filled skutterudite PrFe4P12
functional: r²SCAN+D4
G_iso: 132 GPa
Young's modulus (isotropic average): 315 GPa
orientation-averaged Poisson's ratio: 0.190
C11: 356 GPa
C12: 75.6 GPa
C13: 75.6 GPa

Ca4GdO(BO3)3 (No. 8)
functional: r²SCAN0
G_iso: 46.3 GPa
Young's modulus (isotropic average): 122 GPa
orientation-averaged Poisson's ratio: 0.318
C11: 182 GPa
C12: 71.2 GPa
C13: 87.7 GPa

YNi2B2C (No. 139)
functional: vdW-DF-cx
G_iso: 77.6 GPa
Young's modulus (isotropic average): 206 GPa
orientation-averaged Poisson's ratio: 0.325
C11: 296 GPa
C12: 150 GPa
C13: 148 GPa
lab value: C11 279.4 GPa (77 K, ultrasonic phase method), C12 157 GPa (300 K, ultrasound), C13 125 GPa (single crystal, 300 K, resonant ultrasound spectroscopy)

1T-VSe2
functional: rVV10
G_iso: 23.0 GPa
Young's modulus (isotropic average): 57.2 GPa
orientation-averaged Poisson's ratio: 0.243
C11: 96.3 GPa
C12: 11.1 GPa
C13: 21.4 GPa

L12 FeNi3 (No. 221)
functional: BEEF-vdW
G_iso: 91.3 GPa
Young's modulus (isotropic average): 234 GPa
orientation-averaged Poisson's ratio: 0.284
C11: 259 GPa
C12: 141 GPa
C13: 141 GPa
lab value: C11 246 GPa (298 K), C12 148 GPa (298 K)

NaBrO3 (No. 198)
functional: r2SCAN meta-GGA
G_iso: 18.8 GPa
Young's modulus (isotropic average): 47.3 GPa
orientation-averaged Poisson's ratio: 0.258
C11: 62.5 GPa
C12: 17.7 GPa
C13: 17.7 GPa
lab value: shear modulus 16.68 GPa (cubic, single crystal, 298 K, Hill average of single-crystal constants, adiabatic, ultrasonic pulse), Poisson's ratio 0.265 (cubic, single crystal, 298 K, Hill average of single-crystal constants, adiabatic, ultrasonic pulse), C11 55.7 GPa (single crystal, 298 K, ultrasonic), C12 19.1 GPa (cubic, single crystal, 298 K)

chalcopyrite ZnSnP2
functional: r2SCAN meta-GGA
G_iso: 43.5 GPa
orientation-averaged Poisson's ratio: 0.247
C11: 108 GPa
C12: 50.5 GPa
C13: 52.8 GPa
C44: 57.3 GPa

rock-salt AgCl (No. 225)
functional: r²SCAN0
G_iso: 9.52 GPa
Young's modulus (isotropic average): 26.8 GPa
orientation-averaged Poisson's ratio: 0.408
C11: 68.4 GPa
C12: 38.5 GPa
C13: 38.5 GPa
lab value: shear modulus 7.94 GPa (rock salt, 295 K, Hill average of single-crystal elastic constants, ultrasonic pulse), Young's modulus 20 GPa, Poisson's ratio 0.41 (cerargyrite), C11 60 GPa (single crystal, 298 K), C12 39.08 GPa (single crystal, 20 K, ultrasonic)